Crystal	Space group	System	Method	Volume [Å³/atom]	measured
C5H4N2O2	P2_1/m, no. 11	uniaxial strain ∥ [010]: -2%	r2SCAN+D3(BJ)-ATM	9.4	unstrained C5H4N2O2 (P21/m): volume 10.17 Å³/atom (293 K, diffraction)